DFT results

compound, space group, system, theory, remark, result, measured
Na3HoCl6, P21/c, "(010) surface, 7.2 Å film", PET-OMat-S+D3(BJ) (machine-learned potential), -, surface energy per unit area 0.36 J m⁻², -
Ga₇BAs₄Sb₄, No. 38, "selenium-for-arsenic substitution (Se_As) (site 1 of 3), 1 in 8", SevenNet-0 (machine-learned potential), -, substitution energy E_sub -0.40 eV, -
rutile TiO2, P42/mnm, -, r²SCAN, -, unit-cell parameter a 4.602 Å; unit cell dimension c 2.961 Å; density 4.230 g/cm3; average nearest-neighbor distance 1.952 Å; minimum nearest-neighbour distance 1.952 Å, "a = 4.59, c = 2.96 Å (powder, X-ray diffraction), density 4.25 g/cm³ (rutile, from X-ray cell)"
ordered Sn₀.₄₃₇₅Ge₀.₃₇₅Si₀.₁₈₇₅, No. 6, "lead-for-tin substitution (Pb_Sn) (site 1 of 7), 1 in 14", HSE06, -, calculated HOMO-LUMO gap 0.000 eV, -
FeNiZn₂, No. 99, "neutral iron-site vacancy (V_Fe), 32-atom cell, from the pure elements", HSE06, doubtful: it includes the strain energy of another functional's geometry, ΔEf 1.23 eV, -
K₂PdS₂, No. 71, "(1 0 0) surface plane, 9.0 Å film", optB88-vdW, -, electron work function 2.96 eV, -
MoSi2-type Ti₂Pd, No. 139, "aluminum-for-palladium substitution (Al_Pd), 1 in 9", r²SCAN, -, density of states within about 0.4 eV of the Fermi energy 0.734 states/eV per atom, -
SrCuInSe3, P21/m, "(010) surface, 8.1 Å film", HSE06, -, average nearest-neighbor distance 2.566 Å; extent of the slab's atomic coordinates along the surface normal 8.318 Å; minimum nearest-neighbour distance 2.357 Å, -